DFT results

Crystal & Space group & Case & Functional & Remark & Mean atomic volume [Å³/atom] & expt. \\
\hline
SrNbF$_{6}$ & No. 225 & - & SCAN+rVV10 & - & 21 & - \\
1T-niobium diselenide & - & - & rev-vdW-DF2 & - & 22 & NbSe2 (P-6m2): volume 22.24 Å³/atom (diffraction) \\
KHgN3O6 & #146 & - & BEEF-vdW & - & 16 & - \\
Y$_{2}$W & No. 139 & - & r²SCAN+SOC & - & 27 & - \\
Ir7Co & Fm-3m & - & SevenNet-l3i5 (machine-learned potential) & - & 14 & - \\
C$_{26}$H$_{17}$F$_{2}$NO$_{4}$ & No. 2 & - & rVV10 & - & 10 & volume 10.11 Å³/atom (173 K, diffraction) \\
EuPtAl2 & R-3m & - & DFT (PBEsol) & - & 21 & - \\
Sc$_{2}$Cu$_{2}$S$_{5}$ & No. 84 & - & PET-OMat-S (machine-learned potential) & - & 19 & - \\
HfSi6CGe6 & Cm & - & PET-OMAD-S (machine-learned potential) & - & 19 & - \\
Ir$_{4}$CuAuZn$_{6}$ & No. 12 & Immm order & r²SCAN+SOC & - & 14 & - \\
A15 Mo$_{3}$Pt & No. 223 & - & EAM (force field) & - & 16 & volume 15.50 Å³/atom (diffraction) \\
indium(I) selenide (In$_{2}$Se) & No. 42 & at 3 GPa & PET-OMat-S (machine-learned potential) & doubtful: it relaxed to a cell whose proportions differ from the given one's by over 8% & 26 & - \\
V$_{2}$Pd$_{3}$Pt$_{3}$ & No. 69 & - & MACE-MPA-0 (machine-learned potential) & - & 15 & - \\
WMnFeGa & No. 93 & - & DFT (r2SCAN) & - & 13 & - \\
PZO (PbZrO$_{3}$) & No. 148 & +1.5% uniaxial strain along [0001] & DFT (r2SCAN) & - & 17 & unstrained PbZrO3 (Pbam): volume 14.25 Å³/atom (300 K, diffraction) \\
YTi$_{2}$Ir$_{2}$ & No. 139 & - & r²SCAN+rVV10 & - & 19 & - \\
Ti$_{7}$Nb$_{6}$ & No. 166 & - & DFT (r2SCAN) & - & 18 & - \\
massicot (lead(II) oxide) & - & +2.4% biaxial strain in the (100) plane & rev-vdW-DF2 & - & 20 & unstrained PbO (Pbcm): volume 19.22 Å³/atom (diffraction) \\
Sr$_{2}$FeZnO$_{6}$ & No. 225 & - & MACE-MPA-0 (machine-learned potential) & - & 12 & - \\
C$_{18}$Br$_{6}$ & No. 43 & at 3 GPa & r²SCAN+D3(BJ)-ATM & - & 17 & C18Br6 (Fdd2) at ambient pressure: volume 19.28 Å³/atom (150 K, diffraction) \\
Ag$_{5}$NiSn$_{2}$ & No. 160 & - & DFT (PBEsol) & - & 17 & - \\
Ru3Cu & Pmm2 & - & DFT (LDA) & - & 13 & - \\
YLuAu$_{6}$ & No. 25 & +1.5% uniaxial strain along [001] & DFT (r2SCAN) & - & 19 & - \\
Ge & P43212 & +0.5% biaxial strain in the (001) plane & r²SCAN+rVV10 & - & 21 & unstrained Ge (P43212): volume 20.45 Å³/atom (diffraction) \\